Simulation summary

compound & symmetry & case & method & calculated lowest direct bandgap [eV] & measured \\
\hline
GeSi2N4 & P21/m & - & HSE06@PBE & 5.369 & - \\
CdZnS$_{2}$ & R3m & (11-20) surface, film thickness 4.0 Å & HSE03 & 3.208 & - \\
PbSb2O6-type CaSb$_{2}$O$_{6}$ & - & (11-20) surface, film thickness 5.3 Å & HSE06 & 3.966 & - \\
MoSeTe & P6$_{3}$mc & - & r²SCAN & 1.302 & - \\
PbSiN$_{2}$ & P3m1 & 2D form, layer number N = 1 & SCAN & 1.998 & - \\
beta-GaAlO$_{3}$ & C2/m & - & r²SCAN & 4.433 & GaAlO3 (alloy, R-3c): band gap 6.45 eV (film, XPS energy-loss onset) \\
In2Ga2AlP5 & R3m & (11-20) surface, 6.0 Å film & GGA-PBEsol & 0.615 & - \\
BiSbTe$_{3}$ & R3m & 2D form, N = 2 layers & GGA-PBE & 0.507 & - \\